Computed values

Q: What does LDA give for Na3FeO4 (Pmn21) (+1.6% biaxial strain in the (001) plane)?
A: The largest spin moment on one atom is 1.922 μB, the energy relative to the unstrained cell is 1.898 meV/atom and the mean in-plane stress, positive in tension is 1.653 GPa.

Task: estimate the PBE result for Ba2TiSnO6 (P4/mmm) (+4.5% biaxial strain in the (001) plane).
Answer: mean in-plane stress, positive in tension 10.31 GPa

Task: estimate the LAK result for NbMo2CrN4 (P2/m) (+3% biaxial strain in the (100) plane) (remark: doubtful).
Answer: density of states within about 0.2 eV of the Fermi level 0.358 states/eV per atom, spin polarisation near the Fermi level -5.17 % and largest spin moment on one atom 2.347 μB

Task: estimate the PBE result for NaBa3Ru2O9 (P63/mmc) (remark: not the ground state).
Answer: largest spin moment on one atom 1.127 μB

Task: estimate the PBE result for Pt4SiGe3 (Pm).
Answer: density of states within about 0.2 eV of the Fermi level 0.462 states/eV per atom

Task: estimate the rev-vdW-DF2 result for a freestanding sheet of WMoS4.
Answer: ionization potential 5.86 eV

Task: estimate the PET-OMat-S (machine-learned potential) result for GeSi5N8 (Pm) (+1% biaxial strain in the (001) plane).
Answer: energy relative to the unstrained cell 2.828 meV/atom and mean in-plane stress, positive in tension 4.116 GPa

Q: What does r2SCAN give for Ga3Al2Sb5 (C2)?
A: The lattice constant a is 13.76 Å, the lattice constant b is 6.156 Å, the lattice constant c is 9.733 Å, the density is 4.965 g/cm³, the mean distance to the nearest neighbour is 2.662 Å and the β of the conventional cell is 135.0 °.

Q: What does PBEsol give for InPS4 (I-4) (-1.5% uniaxial strain along [001])?
A: The volume is 23.7 Å³ per atom.
In experiments on unstrained InPS4 (I-4), the volume is 23.87 Å³/atom (diffraction).

Task: estimate the PBEsol result for CdHgS2 (P3m1) (+2% uniaxial strain along [0001]).
Answer: energy relative to the unstrained cell 1.949 meV/atom and uniaxial stress, positive in tension 1.360 GPa

Task: estimate the PBEsol result for SnSiO4 (P21) (+3% biaxial strain in the (001) plane, other dimensions held) (remark: doubtful).
Answer: hole mass (harmonic mean over directions) 4.956 m_e

Q: What does PBE give for Ti2MoPt (Fm-3m)?
A: The volume is 15.5 Å³ per atom.